Calculated properties

When Au2InGaO4 [C2/m, No. 12] (-2% uniaxial strain along [001]) is calculated with PBEsol, the volume is 13.2 Å³ per atom.
We ran PET-MAD-S 1.6 (machine-learned potential) on Al2PSb [R3m] and found that its volume is 24.8 Å³ per atom.
We ran PBE on MnCoAlSi [F-43m, No. 216] (-0.75% uniaxial strain along [111]) and found that its volume is 11.2 Å³ per atom.
In the lab, unstrained NdOCl (P4/nmm) shows a volume of 18.25 Å³/atom (diffraction). When NdOCl [Cmme] (-1% uniaxial strain along [100]) is calculated with PBE, the volume is 18.6 Å³ per atom.
When Zr2GeSiTe8 [Pmmm, No. 47] is calculated with PBEsol, the volume is 31.0 Å³ per atom.
We ran PBE on CoNiSb6 [C2/m, No. 12] and found that its volume is 24.2 Å³ per atom.
We ran PBE+D3(BJ) on Mo2SSe2Te [P3m1, No. 156] and found that its volume is 20.0 Å³ per atom.
We ran PBE+U on Zn2CrFeO5 [P63/mmc] and found that its volume is 11.6 Å³ per atom.
When ZrSiC2 [P63mc, No. 186] is calculated with PBE, the volume is 13.5 Å³ per atom.
When SrCaNb2O6 [P4/mmm, No. 123] is calculated with PBEsol, the volume is 12.8 Å³ per atom.
When Ni3CoN [R3m, No. 160] is calculated with PET-OMat-S (machine-learned potential), the volume is 10.6 Å³ per atom.
We ran PBEsol on ordered Si1.5Ge0.5C [P3m1, No. 156] (at 6 GPa) and found that its volume is 12.4 Å³ per atom.
When ZnCu2 [I4/mmm, No. 139] is calculated with PBE, the volume is 12.6 Å³ per atom.
When NbHfCN [R3m, No. 160] is calculated with CHGNet 0.3.0 (machine-learned potential), the volume is 11.7 Å³ per atom.
When Mg2Br3I [P3m1] (at 3 GPa) is calculated with vdW-DF-cx, the volume is 26.0 Å³ per atom.
As measured, BP (F-43m) has a volume of 11.68 Å³/atom (diffraction). We ran PET-OMAD-S+D3(BJ) (machine-learned potential) on cubic BP and found that its volume is 11.3 Å³ per atom.
We ran PBE on ordered Ge0.5Sn0.5C [R3m, No. 160] (+0.8% uniaxial strain along [0001]) and found that its volume is 14.9 Å³ per atom.
Experiment gives unstrained MoPt2Si3 (Pmc21) a volume of 14.57 Å³/atom (293 K, diffraction). We ran PBEsol on MoPt2Si3 [Pmc21] (+3% uniaxial strain along [100]) and found that its volume is 14.7 Å³ per atom.
When SiO2 (P42/mnm) is measured, the volume is 7.77 Å³/atom (300 K, diffraction). When stishovite (SiO2) [P42/mnm, No. 136] is calculated with AM05, the volume is 7.9 Å³ per atom.
We ran PBEsol on Ga3AlAs3Sb [P3m1, No. 156] (-2.4% biaxial strain in the (10-10) plane) and found that its volume is 23.5 Å³ per atom.
We ran MACE-MPA-0 (machine-learned potential) on CdZnSeS [Pmm2] (-3% biaxial strain in the (001) plane) and found that its volume is 24.2 Å³ per atom.
When LiNb4O5F [P4/mmm, No. 123] is calculated with r2SCAN, the volume is 12.8 Å³ per atom.
When WP (Pnma) is measured, the volume is 14.39 Å³/atom (diffraction). When WP [P63mc] is calculated with r2SCAN, the volume is 16.4 Å³ per atom.
When La2YAl3O9 [Cmmm, No. 65] (+3.6% biaxial strain in the (001) plane) is calculated with SevenNet-0 (machine-learned potential), the volume is 11.3 Å³ per atom.